Computed values

## thortveitite (Sc2Si2O7), absolute temperature 300 K
r2SCAN meta-GGA results
lattice thermal conductivity along the a axis: 10 W m-1 K-1
κL,b: 9.1 W m-1 K-1
lattice thermal conductivity along the c axis: 10 W m-1 K-1
expt.: thermal conductivity 9.3 W/(m K) (polycrystal, 295 K, steady-state thermoreflectance)

## Ca2PtAlO6 (P21/c), at 300 K
r2SCAN meta-GGA results
remark: metallic, and in good metals electrons carry most of the heat; the lattice part leaves out scattering by electrons, so may be too high
κph: 8.2 W m-1 K-1
lattice thermal conductivity without isotope scattering: 8.2 W m-1 K-1
lattice thermal conductivity κL for 100 nm grains: 5.2 W m-1 K-1
thermal diffusivity due to phonons: 2.8 mm²/s
isochoric volumetric heat capacity: 2.94 MJ/(m³ K)
anharmonic phonon line width in % of frequency (heat-capacity-weighted average): 1.5

## Ge3Te2Se (P3m1), absolute temperature 600 K
r2SCAN+rVV10 results
κph: 1.1 W m-1 K-1
lattice thermal conductivity without isotope scattering: 1.1 W m-1 K-1
lattice thermal conductivity κL for 100 nm grains: 0.98 W m-1 K-1
thermal diffusivity due to phonons: 0.66 mm²/s
isochoric volumetric heat capacity: 1.61 MJ/(m³ K)
anharmonic phonon line width in % of frequency (heat-capacity-weighted average): 6.7

## beta-LaS2, absolute temperature 300 K
r2SCAN meta-GGA results
lattice thermal conductivity along the a axis: 3.1 W m-1 K-1
κL,b: 2.3 W m-1 K-1
lattice thermal conductivity along the c axis: 3.1 W m-1 K-1

## delafossite LuAgO2, absolute temperature 600 K
r2SCAN meta-GGA results
lattice thermal conductivity along the a axis: 4.9 W m-1 K-1
κL,b: 4.9 W m-1 K-1
lattice thermal conductivity along the c axis: 5.1 W m-1 K-1

## VBSe3 (R-3), absolute temperature 300 K
r2SCAN+rVV10 results
remark: metallic, and in good metals electrons carry most of the heat; the lattice part leaves out scattering by electrons, so may be too high
lattice thermal conductivity along the a axis: 8.9 W m-1 K-1
κL,b: 8.9 W m-1 K-1
lattice thermal conductivity along the c axis: 1.8 W m-1 K-1

## SrCrAsO6 (P312), absolute temperature 300 K
r2SCAN+U results
κph: 4.7 W m-1 K-1
lattice thermal conductivity without isotope scattering: 4.7 W m-1 K-1
lattice thermal conductivity κL for 100 nm grains: 3.6 W m-1 K-1
thermal diffusivity due to phonons: 1.9 mm²/s
isochoric volumetric heat capacity: 2.40 MJ/(m³ K)
anharmonic phonon line width in % of frequency (heat-capacity-weighted average): 3.0

## Mg2Cr3VS8 (R-3m), absolute temperature 300 K
r2SCAN meta-GGA results
lattice thermal conductivity along the a axis: 7.2 W m-1 K-1
κL,b: 7.2 W m-1 K-1
lattice thermal conductivity along the c axis: 5.4 W m-1 K-1

## InAl2N3 (Cc), absolute temperature 300 K
r2SCAN meta-GGA results
κph: 61 W m-1 K-1
lattice thermal conductivity without isotope scattering: 61 W m-1 K-1
lattice thermal conductivity κL for 100 nm grains: 17 W m-1 K-1
thermal diffusivity due to phonons: 26 mm²/s
isochoric volumetric heat capacity: 2.31 MJ/(m³ K)
anharmonic phonon line width in % of frequency (heat-capacity-weighted average): 0.33

## AgCu2PSe4 (I-42m), absolute temperature 300 K
r2SCAN meta-GGA results
κph: 0.65 W m-1 K-1
lattice thermal conductivity without isotope scattering: 0.65 W m-1 K-1
lattice thermal conductivity κL for 100 nm grains: 0.59 W m-1 K-1
thermal diffusivity due to phonons: 0.36 mm²/s
isochoric volumetric heat capacity: 1.79 MJ/(m³ K)
anharmonic phonon line width in % of frequency (heat-capacity-weighted average): 6.9

## SrZnB2O5 (C2), absolute temperature 300 K
r2SCAN meta-GGA results
lattice thermal conductivity along the a axis: 4.2 W m-1 K-1
κL,b: 2.8 W m-1 K-1
lattice thermal conductivity along the c axis: 2.2 W m-1 K-1

## InSbTe3 (P21/m), at 300 K
r2SCAN+rVV10 results
κph: 1.2 W m-1 K-1
lattice thermal conductivity without isotope scattering: 1.2 W m-1 K-1
lattice thermal conductivity κL for 100 nm grains: 0.85 W m-1 K-1
thermal diffusivity due to phonons: 0.92 mm²/s
isochoric volumetric heat capacity: 1.26 MJ/(m³ K)
anharmonic phonon line width in % of frequency (heat-capacity-weighted average): 3.8